Calculated properties

GFN1-xTB (tight binding) predicts that SnSi2Ge3 (space group Cm) (Cm order) has an isotropic shear modulus μ (Hill approximation) of 32.22 GPa, an E_VRH of 84.09 GPa, a highest phonon frequency at q = 0 for the cell used in the calculation of 350.0 cm⁻¹ and a total-energy difference E − E(ordered Imm2) of 10.13 meV per atom.
SevenNet-l3i5 (machine-learned potential) gives ordered Sn0.5Si0.5O2 (space group P2) a lowest zone-centre optic mode frequency (negative when imaginary) of 39.42 cm⁻¹.
DFT (PBEsol) gives ordered In0.5Ga0.5N (space group P-4m2) a calculated smallest valence-to-conduction band gap at the same k-point of 0.291 eV. Experiment gives In0.5Ga0.5N (alloy, wurtzite, P63mc) a band gap of 1.75 eV (film, 295 K, optical absorption).
SevenNet-l3i5 (machine-learned potential) predicts that rhombohedral BiFeO3 (space group R3c) (at 10 GPa) has a lowest zone-centre optic mode frequency (negative when imaginary) of 105.9 cm⁻¹.
DFT (PBE) predicts that rock salt AgI has a volume per atom of 30 A^3/atom. Experimentally, AgI (P6mm) has a volume of 34.45 Å³/atom (diffraction).
HSE06 hybrid DFT gives a 2D form of WSSe (strained +1.5% along both in-plane axes) (remark: doubtful) an ionization potential of 6.2 eV.
r2SCAN+D3(BJ) predicts that AlB7P8 (space group Pmm2) (at a pressure of 4 GPa) (remark: doubtful: the gap is so narrow that the bands may be crossed or inverted) has a calculated smallest valence-to-conduction band gap at the same k-point of 0.550 eV.
PET-OMat-S+D3(BJ) (machine-learned potential) predicts that ordered AlAs0.75P0.25 (space group P-43m) has a lowest zone-centre optic mode frequency (negative when imaginary) of 90.47 cm⁻¹.
DFT-LDA gives In3GaS4 (space group Pm) (remark: doubtful: it includes the strain energy of another functional's geometry) an E_f of -0.6 eV/atom.
DFT (PBE) predicts that 4H-SiC (at a pressure of 15 GPa) has a calculated smallest valence-to-conduction band gap at the same k-point of 3.365 eV. When SiC (cubic, F-43m) at ambient pressure is measured, the smallest direct gap is 6.0 eV (300 K).
DFT (PBEsol) predicts that hcp Cu (space group P63/mmc) (remark: doubtful: it includes the strain energy of another functional's geometry) has an energy relative to fcc of 9.19 meV per atom.
DFT (PBE) predicts that TiHfGe2Si2 (space group C2) has a mean density of states in a window of roughly ±0.2 eV centred on E_F of 0.338 states/eV per atom.
DFT-LDA gives WTiMo2Te8 (space group P3m1) a calculated energy band gap of 0.0 eV.
rev-vdW-DF2 gives InBiS2 (space group P3m1) a crystallographic density D_x of 4.398 g/cm^3, an average nearest-neighbour interatomic distance of 2.688 Å, an a-axis length of 4.626 Å, a lattice constant c of 7.904 Å and a ⟨d_NN⟩ (In site, 4-fold coordination) of 3.076 Å.
WC predicts that ordered PdGe0.5Si0.5 (space group Pmc2_1) has a mean density of states in a window of roughly ±0.2 eV centred on E_F of 0.297 states/eV per atom.
PW91 gives TaMoN2 (space group P-6m2) (remark: doubtful: it includes the strain energy of another functional's geometry) an E_f of -0.9 eV/atom.
DFT (PBEsol) gives α-Ga2O3 (space group R-3c) (+1.5% axial strain in the [1-100] direction) a m_e* of 0.22 m_e. In the lab, Ga2O3 (alpha (corundum, rhombohedral), R-3c) shows an electron mass of 0.297 m_e (film, in the basal plane, infrared ellipsometry).
PBEsol+U predicts that rhombohedral FeF3 (space group R-3c) (+3.38% shear strain between [11-20] and [1-100]) has a calculated energy band gap of 3.7 eV.
HSE06 hybrid DFT gives Ge4SSeTe2 (space group Pm) (under biaxial strain of -1.5% in the (010) plane) a calculated energy band gap of 0.3 eV.
DFT-LDA gives Sr2CuCl4I2 (space group I4/mmm) (at a pressure of 3 GPa) a volume per atom of 27 A^3/atom.
DFT (PBE) predicts that Sc2InGaO6 (space group R3) (under biaxial strain of -0.75% in the (10-10) plane) has a lattice constant c of 14.21 Å, a crystallographic density D_x of 5.275 g/cm^3, an average nearest-neighbour interatomic distance of 2.031 Å, a minimum distance from Ga to its nearest neighbors of 1.971 Å, a largest Ga–ligand distance in the first coordination shell of 2.128 Å and a strain component in the direction normal to (10-10) of 0.680 %.
DFT (PBE) predicts that PtAg (space group Pm-3m) (remark: doubtful: it includes the strain energy of another functional's geometry) has an E_f of 0.2 eV/atom.
HSE06@PBE gives Ba4P2FCl (space group C2/m) (-0.5% biaxial strain in the (010) plane) a calculated smallest valence-to-conduction band gap at the same k-point of 1.787 eV.
r2SCAN meta-GGA predicts that LiAgF2 (space group R-3m) (-3% axial strain in the [1-100] direction) has a m_e* of 1.08 m_e.
DFT-LDA predicts that Pb4S3Se (space group Cmmm) (+3% biaxial strain in the (001) plane) has a volume per atom of 26 A^3/atom.
DFT-LDA predicts that Pb3ZrHf2O9 (space group P4/mmm) (at a pressure of 5 GPa) has a volume per atom of 13 A^3/atom.
DFT (PBEsol) gives FeCoPtNi (space group Pmmm) (-1% uniaxial strain along [010]) a net spin moment of 1.4 μB/atom. Experimentally, unstrained Fe0.25Co0.25Ni0.25Pt0.25 (alloy, Fm-3m) has a saturation moment per atom of 1.456 μB (50 K, isothermal magnetization curve).
DFT (PBEsol) gives Ta2TiVC4 (space group P2/m) (+2% biaxial strain in the (010) plane) a volume per atom of 11 A^3/atom.
DFT-LDA gives a 2D form of Si3H (strained +2% along both in-plane axes) (remark: without LO-TO splitting) a highest Γ-point phonon frequency of 2099 cm⁻¹.
r2SCAN meta-GGA predicts that LiIn3As2Se2 (space group P-4m2) has an E_f of -0.7 eV/atom.
DFT (PBE) gives Sr2MnCoO6 (space group P4/mmm) (under biaxial strain of -1.5% in the (110) plane) a strain component in the direction normal to (110) of 0.975 %.
DFT-LDA predicts that NbZrC2 (space group P4/mmm) has a volume per atom of 12 A^3/atom.